[DFT-r2SCAN] CsO10Pb2Ta3 in #123: volume = 15 Å³/atom
[DFT-r2SCAN] Be2GaRu in #225: volume = 11 Å³/atom
[DFT-r2SCAN] CuS2Y in #19: volume = 20 Å³/atom; vs experiment: CuS2Y (Pnma): volume = 21.06 Å³/atom (diffraction)
[rev-vdW-DF2] BrGeI in #59: volume = 33 Å³/atom
[DFT-PBE] Na3TeTl2 in #164: volume = 30 Å³/atom
[DFT-r2SCAN] IrTe2 in #164: volume = 25 Å³/atom; vs experiment: IrTe2 (C2): volume = 23.77 Å³/atom (100 K, diffraction)
[DFT-PBE] Cs2PbSe2 in #6: volume = 46 Å³/atom
[DFT-r2SCAN] Li4(BH4)Cl3 in Cc: volume = 14 Å³/atom
[r2SCAN+rVV10] I4Li2Mg in #31: volume = 36 Å³/atom
[DFT-r2SCAN] CaMgSn2Sr2 in #115: volume = 33 Å³/atom
[DFT-r2SCAN] SrZn2 in #194: volume = 22 Å³/atom; vs experiment: SrZn2 (Imma): volume = 24.28 Å³/atom (diffraction)
[DFT-r2SCAN] Cu3PSSe3 in #31: volume = 20 Å³/atom